| Crystal | Symmetry | Case | lab value | Functional | Remark | Result |
|---|---|---|---|---|---|---|
| Co3Ni2Pd | P-3m1, trigonal | - | - | rev-vdW-DF2 | - | formation enthalpy 0.06 eV/atom |
| CdF2 (cadmium difluoride) | P4_2/mnm, tetragonal | (001) biaxial strain, ε = +2.4% | unstrained CdF2 (Fm-3m): smallest direct gap 8.7 eV | DFT-r2SCAN | - | computed minimum direct band gap 3.577 eV |
| ScYN2 | P4/mmm, tetragonal | cell parameters taken from ScInN2 | - | DFT (LDA) | - | bulk modulus B0 260 GPa |
| NbMoN2 | P6_3/mmc, hexagonal | (0001) biaxial strain, ε = -1.5% | - | PET-OMAD-S (machine-learned potential) | - | mean atomic volume 10.0 Å³ per atom |
| rock-salt technetium mononitride | - | - | - | DFT-PBE | - | volumetric mass density 9.351 g/cm³; avg. NN distance rNN 2.150 Å; a-axis lattice constant 4.300 Å; d_min(Tc–any atom) 2.150 Å |
| Au3Ag2Sn | C2/m, monoclinic | (001) biaxial strain, ε = -1% | - | DFT-r2SCAN | - | mean atomic volume 18.3 Å³ per atom |
| As2SiO5 | Cmc21 | - | - | SevenNet-l3i5 (machine-learned potential) | - | formation enthalpy -1.70 eV/atom |
| LiC | Immm, orthorhombic | (010) biaxial strain, ε∥ = +3%, ε⊥ = 0 | - | DFT-PBE | - | harmonic mean of the directional hole effective masses 1.838 m_0; energy relative to the unstrained structure 5.753 meV/atom; mean in-plane stress (negative in compression) 2.494 GPa |
| Bi2O3 | P-3m1 | at 4.5 GPa | Bi2O3 (P-421c) at ambient pressure: volume 16.91 Å³/atom (diffraction) | DFT-PBE | - | mean atomic volume 15.2 Å³ per atom |
| Ga4P2AsSb | Cm, monoclinic | - | - | DFT (LDA) | doubtful: the gap is so narrow that the bands may be inverted | electron effective mass m* 0.06 m_0 |
| GdVO4 | I41/amd | -2% biaxial strain in the (110) plane | - | LAK | - | max. atomic spin moment ms 6.701 Bohr magnetons |
| Pd2Na | P63/mmc | +1.2% biaxial strain in the (0001) plane | - | DFT-PBE | - | a-axis lattice constant 5.439 Å; c lattice constant 17.43 Å; volumetric mass density 7.013 g/cm³; avg. NN distance rNN 2.835 Å; shortest bond length from Pd to its first coordination sphere 2.672 Å; longest Pd bond length in the first coordination shell 2.750 Å |
| GeSe (germanium(II) selenide) | Cmcm, orthorhombic | - | GeSe (orthorhombic layered, Pnma): smallest direct gap 1.21 eV (300 K, photoreflectance) | rev-vdW-DF2 | - | computed minimum direct band gap 0.685 eV |
| Co | Fm-3m | - | saturation moment per atom 1.7 μB (close-packed cubic) | DFT-PBE | - | magnetic moment 1.59 μB per atom |
| SiO2 (silicon(IV) oxide) | C222_1, orthorhombic | (100) biaxial strain, ε = -1.5% | unstrained SiO2 (C2221): volume 15.08 Å³/atom (diffraction) | Vashishta (force field) | - | mean atomic volume 14.0 Å³ per atom |
| CdSbS2Br | C2/m | - | volume 24.56 Å³/atom (293 K, diffraction) | PET-MAD-S 1.6 (machine-learned potential) | - | mean atomic volume 25.3 Å³ per atom |
| B2Te5 | I4/m, tetragonal | - | - | rev-vdW-DF2 | - | bulk modulus B0 29 GPa |
| TiVGe4 | F222, orthorhombic | - | - | DFT-PBEsol | - | computed bandgap 0.00 eV |
| Cr2O3 | R-3c | -2% biaxial strain in the (0001) plane | unstrained Cr2O3 (R-3c): volume 9.65 Å³/atom (diffraction) | DFT-PBEsol | - | mean atomic volume 9.2 Å³ per atom |
| tetragonal hafnium(IV) oxide | - | - | HfO2 (P21/c): volume 11.53 Å³/atom (diffraction) | DFT-PBE | - | mean atomic volume 11.3 Å³ per atom |
| Pb3STe2 | I4/mmm, tetragonal | (001) biaxial strain, ε = -0.8% | - | DFT-PBE | - | electron effective mass m* 0.17 m_0 |
| zinc-blende gallium monoarsenide | - | uniaxially strained by +3% along [110] | unstrained GaAs (F-43m): highest zone-centre phonon 269.1 cm⁻¹ (polycrystal, 295 K, micro-Raman) | GFN1-xTB (tight binding) | without LO-TO splitting | maximum zone-center phonon frequency (no LO-TO splitting) 214 cm⁻¹ |
| coloradoite (mercury(II) telluride) | - | uniaxially strained by +0.8% along [110] | unstrained HgTe (F-43m): volume 33.70 Å³/atom (diffraction) | MACE-MPA-0 (machine-learned potential) | - | mean atomic volume 37.2 Å³ per atom |
| MnFe2 | P-3m1 | -2% biaxial strain in the (0001) plane | - | DFT-PBEsol | doubtful | energy relative to the unstrained structure 14.44 meV/atom |
| LiCoOSe | R3m, rhombohedral | at p = 6 GPa | - | GW (G0W0@PBE) | - | computed minimum direct band gap 0.961 eV |
| LaCrO3 | P63/mmc | - | LaCrO3 (Pnma): bulk modulus 188 GPa (high-pressure neutron powder diffraction at room temperature) | SevenNet-0 (machine-learned potential) | - | bulk modulus B0 135 GPa |
| ordered PbS0.5Se0.5 | Amm2, orthorhombic | - | PbS0.5Se0.5 (alloy, Fm-3m): band gap 0.33 eV (300 K) | HSE06@PBE | - | computed minimum direct band gap 1.329 eV |
| ScNi2 | Fd-3m, cubic | - | - | DFT-r2SCAN | - | density of states N(E) averaged over approximately EF ± 0.2 eV 0.685 states/eV per atom |
| GeBi2Se2Te2 | I-4m2, tetragonal | at p = 4 GPa | - | DFT-PBE | - | a-axis lattice constant 5.901 Å; c lattice constant 11.81 Å; volumetric mass density 7.299 g/cm³; avg. NN distance rNN 2.905 Å; shortest bond length from Se to its first coordination sphere 2.949 Å; longest Se bond length in the first coordination shell 2.951 Å |
| LaAg | Pm-3m, cubic | cell parameters taken from LaHg | - | DFT-PBE | - | density of states N(E) averaged over approximately EF ± 0.2 eV 1.107 states/eV per atom; mean Fermi speed 4.246 10⁵ m/s |
| GaAlPSb | Pmm2, orthorhombic | - | - | DFT-PBE | doubtful: the gap is so narrow that the bands may be inverted | electron effective mass m* 0.15 m_0 |
| TaSiCSn | P3m1, trigonal | - | - | DFT-PBE | doubtful: it includes the strain energy of another functional's geometry | formation enthalpy 0.64 eV/atom |